hafnium titanium carbide Hf₅Ti₂C₇ (space group P1̄, No. 2) by HSEsol -> density of states within about 0.4 eV of the Fermi level 0.102 states/eV per atom
Ru-Co-Rh-Al compound Ru₃CoRh₂Al₆ (space group Cmmm, No. 65) by DFT (r2SCAN) -> lattice constant a 4.188 Å, lattice constant b 12.56 Å, lattice constant c 5.910 Å
manganese tungsten oxide Mn₃WO₆ (space group R3, No. 146), neutral vacancy on the Mn sublattice (site 2 of 3), supercell of 40 atoms by evGW@r²SCAN -> calculated widest gap near the Fermi level 4.144 eV, calculated gap between filled and empty levels 4.144 eV
Ti-Mo-Bi compound Ti₂MoBi (space group P4/mmm, No. 123) by DFT (LDA) -> density of states within about 0.4 eV of the Fermi level 0.792 states/eV per atom
scheelite lanthanum orthoniobate by N12 -> calculated widest gap near the Fermi level 3.979 eV, calculated gap between filled and empty levels 3.979 eV; vs experiment: LaNbO4 (monoclinic fergusonite, C2/c): band gap 4.35 eV (powder, UV-vis diffuse reflectance)
Ru-Fe-Al compound Ru₂FeAl (space group P4/mmm, No. 123), Ge substitutional on Al, 1 out of 8 by DFT-PBEsol -> density of states within about 0.4 eV of the Fermi level 0.713 states/eV per atom, spin polarisation near the Fermi level -2.48 %, net spin moment of the cell 22.53 μB, largest spin moment on one atom 2.529 μB
Sc₃Hf₂ZrRu₃Ir₃ (space group Imm2, No. 44) by PET-OMat-S (machine-learned potential) -> formation energy -0.9 eV/atom
Pt-Co-Al compound Pt₆CoAl₂ (space group Fmmm, No. 69) by SOGGA (remark: doubtful: it includes the strain energy of another functional's geometry) -> formation energy -0.5 eV/atom